Computed values

We ran r2SCAN on WSe<sub>2</sub> containing 10^20.7 Nb atoms/cm³, grown at 1100 °C and anion richness 0.5 (0 = anion-poor, 1 = anion-rich) (remark: in holes, at the solubility limit) and found that its log10 of the doping limit per cm³ is 21.08.

When PbFCl-type lanthanum fluorosulfide is calculated with HSE06 hybrid DFT, the computed least direct gap is 2.41 eV. As measured, LaSF (P4/nmm) has a band gap of 2.71 eV (powder, diffuse reflectance).

We ran PBE surface energies in the Wulff construction on ScAg (B2) at Ag richness 0.02 and found that its share of {100} facets is 9.77 %.

We ran B3LYP-D3(BJ) saddle energies with OrbMol vibrations in transition-state theory on SnMe3(OCH2CF3), 250 °C and found that its log10 of the selectivity for oxide is 1.03.